Calculated properties

formula, space group, system, measured, functional, calculated minimum direct band gap [eV]
cubic LiTaIrAl, F4̄3m, -, -, PBEsol, 1.314
monoclinic BaSrMgB₂S₆, Cm, +2% biaxial strain parallel to (100), -, r²SCANh, 2.765
rhombohedral ordered Sc₀.₆Al₀.₄N, R3̄m, -, -, r²SCAN0, 3.739
scheelite-type BaWO4, I41/a, +2% biaxial strain in the (001) plane, -, r2SCAN, 5.234
tetragonal TiGeO₄, I4̄m2, -2% biaxial strain parallel to (001), -, M06, 4.843
tetragonal HfSnO₄, I4̄m2, -, -, M11, 11.12
trigonal CdZn₃S₃Se, P3m1, -, -, DD-RSH-CAM, 3.083
zincblende ZnS, F4̄3m, -1% biaxial strain parallel to (110), "unstrained ZnS (β, F-43m): band gap 3.6 eV (0 K)", GLLB-SC, 3.660
B-V₂O₅, -, sheared by +3% between the [001] and [010] axes, "unstrained V2O5 (Pmmn): smallest direct gap 2.3 eV (powder, diffuse reflectance)", DD-PBE0, 2.554
trigonal ordered ZnS₀.₅Te₀.₅, P3m1, -, -, HSE06, 1.232
Be3ZnO4, I-42m, -, -, r²SCAN+D3(BJ), 5.134
monoclinic Al₂B₂AsP₃, Pm, -, -, r²SCAN-L, 0.956
orthorhombic Al₃PAsSb, C222, under uniaxial strain of -1% in the [010] direction, -, HLE17, 1.869
TlInCd2F4Cl2, I4mm, at 1 GPa, -, r²SCAN-L, 2.650
tetragonal Al₃As₂Sb, I4̄m2, +1.5% biaxial strain parallel to (110), -, mTASK, 2.539
tetragonal CsSn₂F₅, I4/mmm, with the lattice vectors of CsPb₂F₅, -, WC, 2.903
rhombohedral Mg₂Pb₃S₅, R3̄m, under uniaxial strain of +1% in the [11̄00] direction, -, r2SCAN, 1.254
davemaoite (CaSiO₃), Pm3̄m, under uniaxial strain of +1% in the [001] direction, -, LDA, 5.356
tetragonal Au₂AlGaS₄, I4̄, -, -, AM05, 0.379
monoclinic ordered Si₀.₅Ge₀.₅, Cm, pressurized to 3 GPa, -, PBEsol, 0.853
monoclinic PbLa₂TiO₆, P2₁/c, -, -, PBEsol+U, 2.286
tetragonal AgHg₂GaTe₄, I4̄2m, -, -, GW (G0W0@r²SCAN), 0.480
orthorhombic ordered Ga₀.₂Al₀.₈N, Immm, pressurized to 3 GPa, -, LDA, 3.332
rhombohedral SrSc₂HfO₆, R3̄, -, -, r2SCAN, 5.034